Crystal	Space group	Functional	Cell volume per atom [Å3/atom]	expt.
Cs2Ni2CoSe4	P-1	HSE06	28.9	-
Cd2TeSe	P-4m2	HSE06+D3	30.5	-
Ni2Si2Zn	P-3m1	r2SCAN	12.5	-
Fe3Rh	P-6m2	r2SCAN	12.7	-
AlGeMn6	C2/m	r2SCAN	14.1	-
α-oxovanadium(IV) sulfate	P4/n	r2SCAN+U+rVV10	11.0	volume 11.48 Å³/atom (diffraction)
Mn4Si4Zr3	Immm	r2SCAN	15.6	-
Ca2GaS5Sb	Pnma	r2SCAN+rVV10	23.2	-
Ag2Br4Cd	Cmmm	r2SCAN+rVV10	26.5	-
B2HfV2	I4/mmm	r2SCAN	11.4	-
Al2B2Mn5	Cmce	r2SCAN	11.4	-
SeO2	P42/mbc	r2SCAN	15.2	volume 14.58 Å³/atom (139 K, diffraction)
LHO pyrochlore	-	HSE06	14.2	-
BeIn2S4	I-42m	r2SCAN	22.8	-
Cr3GeC	Cmcm	r2SCAN	11.8	-
Ga3PtY2	Cm	r2SCAN	19.9	-
Ba4O10Ti3	I4/mmm	r2SCAN+rVV10	13.7	-
titanium(II) selenide (TiSe)	Pnma	r2SCAN+rVV10	17.4	volume 17.56 Å³/atom (diffraction)
FeScSi2	Cmce	r2SCAN	14.1	-
Rb2Se2Te	Cmc2_1	r2SCAN+rVV10	34.6	-
Li2BeSiO4	C2221	r2SCAN	9.0	Li2BeSiO4 (Pc): volume 8.88 Å³/atom (diffraction)
HgSe4SiTl2	I-42m	r2SCAN	27.7	-
CaCuO8P2Sr	P-1	r2SCAN+U	12.5	-
NiP2Y	I-4m2	r2SCAN	16.6	-
tulameenite (CuFePt2)	-	r2SCAN	13.7	-
Rb2WS4	Pnma	r2SCAN+rVV10	29.8	volume 29.87 Å³/atom (diffraction)
Sb3SmV	Pbcm	PBEsol	23.5	-
CdCu2GeS2Te2	C2	HSE06	24.2	-
diyttrium trisulfide (Y2S3)	R-3c	r2SCAN	25.4	Y2S3 (P21/m): volume 23.57 Å³/atom (293 K, diffraction)
B2CaCoRu2	Cmmm	r2SCAN	12.6	-
SrZn2	Imma	r2SCAN	23.3	volume 24.28 Å³/atom (diffraction)
AgAlSnTe4	I-4	r2SCAN	34.0	-